Calculated properties

Pt₂PdNiSi₄ (Pm) was studied in PET-OMat-S (machine-learned potential), where its G_Hill equals 59.73 GPa and its Young's modulus E in the Hill approximation equals 159.5 GPa.
Within PET-OMat-S (machine-learned potential), WMn (Pm3̄m) (remark: not the ground state) is found to have a G_Hill of 44.85 GPa, a Young's modulus E in the Hill approximation of 126.6 GPa, a ΔE relative to Cmm2 of -27.75 meV atom⁻¹ and a Poisson's ratio (Hill) of 0.411.
Within EAM (force field), Ni3Cu4 (I4/mmm) is found to have a G_Hill of 61.51 GPa, a Young's modulus E in the Hill approximation of 163.0 GPa, a stiffness matrix element C11 of 259.8 GPa, a stiffness matrix element C12 of 72.87 GPa, a stiffness matrix element C13 of 133.8 GPa and a stiffness matrix element C33 of 197.4 GPa.
orthorhombic PtSi (Pnma) was studied in SevenNet-0 (machine-learned potential), where its G_Hill equals 28.05 GPa and its Young's modulus E in the Hill approximation equals 79.19 GPa.
Within MACE-MPA-0 (machine-learned potential), SnSi₂Ge₃ (I4̄m2) is found to have a G_Hill of 28.15 GPa, a Young's modulus E in the Hill approximation of 73.61 GPa, a stiffness matrix element C11 of 106.8 GPa, a stiffness matrix element C12 of 35.68 GPa, a stiffness matrix element C13 of 50.70 GPa and a stiffness matrix element C33 of 86.40 GPa.
LiBiTi₂O₆ (P4/mmm) was studied in MACE-MPA-0 (machine-learned potential), where its G_Hill equals 74.16 GPa, its Young's modulus E in the Hill approximation equals 194.0 GPa, its stiffness matrix element C11 equals 285.6 GPa, its stiffness matrix element C12 equals 90.40 GPa, its stiffness matrix element C13 equals 117.0 GPa and its stiffness matrix element C33 equals 301.3 GPa.
Within optB88-vdW, gray Se (remark: doubtful: it relaxed to a cell whose proportions differ from the given one's by over 8%) is found to have a G_Hill of 13.77 GPa, a Young's modulus E in the Hill approximation of 34.36 GPa, a stiffness matrix element C11 of 27.73 GPa, a stiffness matrix element C12 of 9.36 GPa and a stiffness matrix element C13 of 21.67 GPa. Experiment gives Se (P3121) a shear modulus of 6.46 GPa (gray), a Young's modulus of 23.4 GPa (hexagonal, isotropic average of single-crystal elastic constants, ultrasonics), a C11 of 19.8 GPa (single crystal), a C12 of 7.1 GPa (hexagonal, single crystal, 300 K) and a C13 of 26.2 GPa (hexagonal, single crystal, 300 K).
Within PET-MAD-S 1.6+D3(BJ) (machine-learned potential), wurtzite MgTe is found to have a G_Hill of 12.39 GPa, a Young's modulus E in the Hill approximation of 33.33 GPa, a stiffness matrix element C11 of 53.34 GPa, a stiffness matrix element C12 of 28.83 GPa, a stiffness matrix element C13 of 24.62 GPa and a stiffness matrix element C33 of 60.24 GPa.
Within PET-OMAD-S (machine-learned potential), ZrTaHf2N4 (R-3m) is found to have a G_Hill of 135.2 GPa, a Young's modulus E in the Hill approximation of 345.2 GPa, a stiffness matrix element C11 of 428.1 GPa, a stiffness matrix element C12 of 147.8 GPa, a stiffness matrix element C13 of 201.1 GPa and a stiffness matrix element C33 of 362.3 GPa.
Lu₂GaAlO₆ (Cm) was studied in SevenNet-0 (machine-learned potential), where its G_Hill equals 56.07 GPa, its Young's modulus E in the Hill approximation equals 145.6 GPa, its Poisson's ratio (Hill) equals 0.298, its longitudinal sound velocity vl (polycrystalline) equals 5.110 km/s, its transverse acoustic velocity vT in polycrystalline form equals 2.740 km/s and its elastic Debye temperature θD equals 397.2 K.
rock-salt PbTe (Fm-3m) was studied in vdW-DF-cx, where its G_Hill equals 27.63 GPa, its Young's modulus E in the Hill approximation equals 68.79 GPa, its stiffness matrix element C11 equals 125.5 GPa, its stiffness matrix element C12 equals 4.64 GPa and its stiffness matrix element C44 equals 15.34 GPa. When it is measured, the shear modulus is 22 GPa (cubic, polycrystal, 293 K), the Young's modulus is 58 GPa, the C11 is 108 GPa (303.2 K, measured by Houston et al.), the C12 is 7.64 GPa (altaite, 298 K) and the C44 is 13.43 GPa (rock salt, 300 K).
Within MACE-MPA-0 (machine-learned potential), MnFeCo₂Ni₄ (Pmm2) is found to have a G_Hill of 91.30 GPa, a Young's modulus E in the Hill approximation of 234.0 GPa, a Poisson's ratio (Hill) of 0.282, a longitudinal sound velocity vl (polycrystalline) of 5.937 km/s, a transverse acoustic velocity vT in polycrystalline form of 3.274 km/s and an elastic Debye temperature θD of 484.1 K.
ZrHfSi4 (P2/c) was studied in SevenNet-0 (machine-learned potential), where its G_Hill equals 50.09 GPa, its Young's modulus E in the Hill approximation equals 133.2 GPa, its Poisson's ratio (Hill) equals 0.329, its longitudinal sound velocity vl (polycrystalline) equals 5.518 km/s, its transverse acoustic velocity vT in polycrystalline form equals 2.783 km/s and its elastic Debye temperature θD equals 366.0 K.
Within LDA, Ga₂AlN₃ (P3m1) is found to have a G_Hill of 114.9 GPa, a Young's modulus E in the Hill approximation of 290.5 GPa, a stiffness matrix element C11 of 396.1 GPa, a stiffness matrix element C12 of 127.7 GPa and a stiffness matrix element C13 of 92.87 GPa.
Fe₂CoPt (Immm) was studied in EAM (force field), where its G_Hill equals 86.54 GPa, its Young's modulus E in the Hill approximation equals 232.5 GPa, its Poisson's ratio (Hill) equals 0.343, its longitudinal sound velocity vl (polycrystalline) equals 5.247 km/s, its transverse acoustic velocity vT in polycrystalline form equals 2.563 km/s and its elastic Debye temperature θD equals 379.5 K.
Within PET-OMat-S (machine-learned potential), PrTl3 (Pm-3m) (remark: not the ground state) is found to have a G_Hill of 13.85 GPa, a Young's modulus E in the Hill approximation of 37.53 GPa, a stiffness matrix element C11 of 52.26 GPa, a stiffness matrix element C12 of 38.35 GPa, a stiffness matrix element C44 of 21.91 GPa and a Poisson's ratio (Hill) of 0.354.
Within GGA-PBE, KLuS₂ (R3̄m) is found to have a G_Hill of 30.11 GPa, a Young's modulus E in the Hill approximation of 74.18 GPa, a stiffness matrix element C11 of 96.51 GPa, a stiffness matrix element C12 of 25.00 GPa and a stiffness matrix element C13 of 23.54 GPa.
Li₂Sr₂Mg₂O₅ (P3̄m1) was studied in MACE-MPA-0 (machine-learned potential), where its G_Hill equals 54.59 GPa, its Young's modulus E in the Hill approximation equals 138.5 GPa, its stiffness matrix element C11 equals 157.6 GPa, its stiffness matrix element C12 equals 78.55 GPa, its stiffness matrix element C13 equals 55.87 GPa and its stiffness matrix element C33 equals 204.2 GPa.
Within PBEsol+U, Ag₂S (Cmcm) (remark: doubtful: it relaxed to a cell whose proportions differ from the given one's by over 8%) is found to have a G_Hill of 9.41 GPa, a Young's modulus E in the Hill approximation of 25.76 GPa, a Poisson's ratio (Hill) of 0.368, a longitudinal sound velocity vl (polycrystalline) of 2.529 km/s and a transverse acoustic velocity vT in polycrystalline form of 1.155 km/s.
Ir₂Pt₂GeSi₃ (Pm) was studied in PET-OMAD-S (machine-learned potential), where its G_Hill equals 75.88 GPa, its Young's modulus E in the Hill approximation equals 201.6 GPa, its Poisson's ratio (Hill) equals 0.328, its longitudinal sound velocity vl (polycrystalline) equals 4.766 km/s, its transverse acoustic velocity vT in polycrystalline form equals 2.410 km/s and its elastic Debye temperature θD equals 327.6 K.
Within PET-OMAD-S (machine-learned potential), Al₄AsPN₂ (P4̄2m) is found to have a G_Hill of 65.53 GPa, a Young's modulus E in the Hill approximation of 165.3 GPa, a stiffness matrix element C11 of 189.6 GPa, a stiffness matrix element C12 of 84.58 GPa, a stiffness matrix element C13 of 80.17 GPa and a stiffness matrix element C33 of 172.7 GPa.
Within PET-OMat-S (machine-learned potential), Ag₃Cu₂NiSn₂ (Pm) is found to have a G_Hill of 23.72 GPa and a Young's modulus E in the Hill approximation of 65.17 GPa.
In₅TlBi₆ (P4̄m2) was studied in PET-MAD-S 1.6 (machine-learned potential), where its G_Hill equals 7.94 GPa, its Young's modulus E in the Hill approximation equals 22.04 GPa, its stiffness matrix element C11 equals 52.07 GPa, its stiffness matrix element C12 equals 42.35 GPa, its stiffness matrix element C13 equals 32.65 GPa and its stiffness matrix element C33 equals 28.40 GPa.
Within PET-OMat-S+D3(BJ) (machine-learned potential), Al₃Se₂S (Cm) is found to have a G_Hill of 17.47 GPa, a Young's modulus E in the Hill approximation of 43.77 GPa and a Poisson's ratio (Hill) of 0.253.
InGa2Al3P6 (Cm) was studied in SevenNet-l3i5 (machine-learned potential), where its G_Hill equals 38.23 GPa and its Young's modulus E in the Hill approximation equals 97.52 GPa.
rock-salt MgSe was studied in GGA-PBEsol, where its G_Hill equals 44.51 GPa, its Young's modulus E in the Hill approximation equals 108.8 GPa, its stiffness matrix element C11 equals 127.7 GPa, its stiffness matrix element C12 equals 33.93 GPa and its stiffness matrix element C44 equals 42.99 GPa.
Within PET-OMat-S (machine-learned potential), Cd₂GaTaP₄ (Pmm2) is found to have a G_Hill of 17.89 GPa, a Young's modulus E in the Hill approximation of 48.98 GPa, a Poisson's ratio (Hill) of 0.369, a longitudinal sound velocity vl (polycrystalline) of 4.084 km/s, a transverse acoustic velocity vT in polycrystalline form of 1.860 km/s and an elastic Debye temperature θD of 216.2 K.
rock-salt BaSe (Fm-3m) was studied in PET-OMat-S+D3(BJ) (machine-learned potential), where its G_Hill equals 21.80 GPa, its Young's modulus E in the Hill approximation equals 55.00 GPa, its stiffness matrix element C11 equals 90.79 GPa, its stiffness matrix element C12 equals 12.19 GPa, its stiffness matrix element C44 equals 14.37 GPa and its Poisson's ratio (Hill) equals 0.261.
Cu₂ZnZrS₄ (I4̄2m) was studied in PET-OMAD-S (machine-learned potential), where its G_Hill equals 18.68 GPa, its Young's modulus E in the Hill approximation equals 52.09 GPa, its stiffness matrix element C11 equals 102.2 GPa, its stiffness matrix element C12 equals 78.34 GPa, its stiffness matrix element C13 equals 72.54 GPa and its stiffness matrix element C33 equals 92.15 GPa.
Within PET-MAD-S 1.6 (machine-learned potential), Zr3GeO8 (Pmmm) is found to have a G_Hill of 96.55 GPa, a Young's modulus E in the Hill approximation of 251.8 GPa, a Poisson's ratio (Hill) of 0.304, a longitudinal sound velocity vl (polycrystalline) of 7.928 km/s, a transverse acoustic velocity vT in polycrystalline form of 4.209 km/s and an elastic Debye temperature θD of 611.0 K.
Within LDA, K₂TeCl₆ (Fm3̄m) is found to have a G_Hill of 10.14 GPa, a Young's modulus E in the Hill approximation of 26.63 GPa, a stiffness matrix element C11 of 34.12 GPa, a stiffness matrix element C12 of 18.63 GPa and a stiffness matrix element C44 of 12.14 GPa.
Within PET-OMat-S (machine-learned potential), Ti₂RuNiSi₂ (R3̄m) is found to have a G_Hill of 42.13 GPa, a Young's modulus E in the Hill approximation of 115.1 GPa, a stiffness matrix element C11 of 183.8 GPa, a stiffness matrix element C12 of 132.4 GPa, a stiffness matrix element C13 of 109.7 GPa and a stiffness matrix element C33 of 214.2 GPa.